Ba2I2Te [P-3m1] by r2SCAN+rVV10 -> calculated band gap 2.84 eV
GeSrZn [P-6m2] by r2SCAN -> shear modulus 38 GPa, Young's modulus 91 GPa
CoIn4 [P4/mmm] by r2SCAN+rVV10 -> net moment 0.00 μB/atom
double perovskite AlCa2O6Ta by derived from first-order quasi-harmonic phonons in HSE06 (with r2SCAN's k-mesh correction) -> thermoelastic relaxation strength at 300 K by HSE06 12.79 parts per thousand
ilmenite-type GeMgO3 [R-3] by HSE06 -> calculated band gap 5.63 eV; vs experimental value: GeMgO3 (Pbca): optical gap 5.68 eV (polycrystal, 295 K, diffuse reflectance)
SeSiZr(001) surface [P4/nmm] by r2SCAN -> work function 4.85 eV
Sn2Te3 [R-3m] by r2SCAN+rVV10 -> width of the hyperbolic range of photon energy 0.00 eV, chroma C* 13, lightness L* 69, redness a* 9, yellowness b* -9, least plasma energy over polarisations 3.67 eV
half-Heusler RuSbTa by DD-r2SCANH with spin-orbit coupling -> calculated band gap 1.11 eV
In3AlP4 [I-42m], temperature: 900, bands: hse06, carriers: holes, doping: 19 by AMSET without the carriers' screening of phonons (r2SCAN's bands fitted to HSE06's, with spin-orbit coupling) -> Seebeck coefficient with 10¹⁹ holes per cm³ at 900 K by AMSET 502 μV/K, peak power factor with holes at 900 K by AMSET 47.7 μW/(cm K²), peak power factor with holes at 900 K by AMSET along the best axis 47.9 μW/(cm K²), ratio of the best axis's peak power factor with holes at 900 K by AMSET to the worst axis's at that doping 1.0, peak figure of merit with holes at 900 K for an assumed lattice 1.69
Be4SSe3 [P-4m2] by r2SCAN+rVV10 -> lattice thermal conductivity along a at 300 K by the Boltzmann equation in r2SCAN 75.95 W/(m K), lattice thermal conductivity along b at 300 K by the Boltzmann equation in r2SCAN 75.95 W/(m K), lattice thermal conductivity along c at 300 K by the Boltzmann equation in r2SCAN 50.72 W/(m K), free path beyond which half of the heat is carried at 300 K by the Boltzmann equation in r2SCAN 157.7 nm, mean lattice thermal conductivity with one isotope of each element at 300 K by the Boltzmann equation in r2SCAN 100.65 W/(m K), share of the heat-carrying phonons' scattering that is by four-phonon collisions at 300 K by the Boltzmann equation in r2SCAN 4.9 %
ε-Co [P4132] by r2SCAN -> density 8.97 g/cm³, energy above competing phases 60 meV/atom, cohesive energy 4.67 eV/atom, states at Fermi level 0.71 per eV per atom; vs experimental value: Co (P63/mmc): cohesive energy 424.7 kJ/mol, or 4.402 eV per atom (enthalpy of atomization); Co (α): density 8.9 g/cm³ (293 K)
Sc4SbTe3 [P63/mmc] by r2SCAN+D4, from the optical spectrum -> plasma energy of the free electrons 2.72 eV
Ir3Li(010) surface [Imm2] by r2SCAN -> surface energy 2.32 J/m2
Mo3Ti5 [Pmm2] by r2SCAN+rVV10 -> density 6.75 g/cm³, energy above competing phases 59 meV/atom, cohesive energy 5.36 eV/atom, states at Fermi level 1.41 per eV per atom
Ba2Bi2O5 [P21/c] by r2SCAN+rVV10 -> bulk modulus 56 GPa
Sc2SnP [P63/mmc] by r2SCAN -> energy of formation -1.18 eV/atom
Ag2AlInSe4 [I-4] by AMSET without the carriers' screening of phonons (r2SCAN's bands fitted to HSE06's, with spin-orbit coupling) -> share of polar phonons in the pure crystal's scattering of electrons at 600 K 93 %, ratio of the best axis's peak power factor with electrons at 600 K by AMSET to the worst axis's at that doping 1.0, peak power factor with electrons at 600 K by AMSET along the best axis 4.8 μW/(cm K²), conductivity with 10¹⁹ electrons per cm³ at 600 K by AMSET 175 S/cm, mobility with 10¹⁹ electrons per cm³ at 600 K by AMSET 109 cm²/(V s)
ZrPd6Cu [P4/mmm] by r2SCAN -> net moment 0.00 μB/atom
Gd5Te7 [P-1] by r2SCAN -> calculated band gap 0.00 eV
NaO2Pr [I41/amd] by PBEsol, with HSE06's band energies -> acoustic phonons' share of the electrons' resistance, to the nearest 5% 0.00 %, momentum relaxation time of electrons 21 fs, electron mobility from full matrix elements, along the best axis 88 cm²/(V s), size of the Seebeck coefficient with 10¹⁸ electrons per cm³, by that model 330 μV/K, electrons' density-of-states mass on HSE06's bands 0.41 mₑ, electron mobility in the basal plane, where the crystal is tetragonal, trigonal or hexagonal 88 cm²/(V s)
FLa2N [R-3m] by r2SCAN -> least plasma energy over polarisations 2.63 eV, ratio of the second-greatest to the greatest of the three principal plasma energies 1, share of sunlight that a flat surface absorbs 38 %, transmittance of daylight through a film 10 nm thick 68 %, plasmonic quality −ε1/ε2 at 633 nm 1.36, reflectance at 633 nm 68 %
tetragonal perovskite NaO3Ta by HSE06 -> volume 11.9 Å³/atom; vs experimental value: NaO3Ta (Pnma): volume 11.74 Å³/atom (diffraction)
AlInO3 [P63/mmc] by Boltzmann equation in r2SCAN -> share of the lattice thermal conductivity that is tunnelling between modes at 300 K by the Boltzmann equation in r2SCAN 0.96 %, ratio of the best direction's lattice thermal conductivity to the worst's at 300 K by the Boltzmann equation in r2SCAN 1.15, lattice thermal conductivity in its worst direction at 300 K by the Boltzmann equation in r2SCAN 26.21 W/(m K), mean width of the phonons, as a share of their frequency, at 300 K by the Boltzmann equation in r2SCAN 1.04 %, mean lattice thermal conductivity in r2SCAN at 300 K 28.83 W/(m K)
Mn2Sc [Cmcm] by r2SCAN -> shear modulus 60 GPa, Young's modulus 138 GPa
Cd2HgS3 [Cmc21] by r2SCAN+rVV10 -> calculated band gap 0.99 eV
monoclinic HfO2 [P21/c] by Boltzmann equation in r2SCAN -> share of the lattice thermal conductivity that is tunnelling between modes at 300 K by the Boltzmann equation in r2SCAN 2.87 %, ratio of the best direction's lattice thermal conductivity to the worst's at 300 K by the Boltzmann equation in r2SCAN 1.34, lattice thermal conductivity in its worst direction at 300 K by the Boltzmann equation in r2SCAN 10.30 W/(m K), mean width of the phonons, as a share of their frequency, in r2SCAN at 300 K 1.4 %, mean lattice thermal conductivity in r2SCAN at 300 K 12.34 W/(m K); vs experimental value: thermal conductivity 1.14 W/(m K) (monoclinic)
manganochromite (Cr2MnO4) by HSE06 with independent particles -> Abbe number on HSE06's bands 30.3, electronic permittivity by independent particles on HSE06's bands 4.15, absorption coefficient at 193 nm on HSE06's bands 45.19 per μm
ScPdZn [Cmcm] by first-order quasi-harmonic phonons in HSE06 (with r2SCAN's k-mesh correction) -> volume at 300 K with vibrations by HSE06 17.52 Å³ per atom, share of the positive part of the expansion at 300 K that modes with a negative Grüneisen parameter cancel, by HSE06 1 %
Hf3Os [I-42m] by PBEsol -> logarithmic mean energy of the phonons that couple 7.8 meV, London penetration depth without defects 155 nm, coherence length without defects 11 nm, spread of the superconducting gap over the Fermi surface 17 %, product of λ and the phonons' mean square energy 131 meV²
wulfenite (MoO4Pb) [I41/a] by r2SCANh -> calculated least direct gap 3.87 eV, calculated band gap with spin-orbit coupling 3.57 eV, density 6.82 g/cm³, energy above competing phases -86 meV/atom; vs experimental value: density 6.92 g/cm³ (wulfenite, 298 K)
CuIrMg2O6 [R3] by r2SCAN with the gap of HSE06, with independent particles -> film's extinction coefficient k at 248 nm 0.77, film's refractive index n at 248 nm 1.54
N5Sc6 [C2/m] by PBEsol -> phonon-limited resistivity at 300 K 17.6 μΩ cm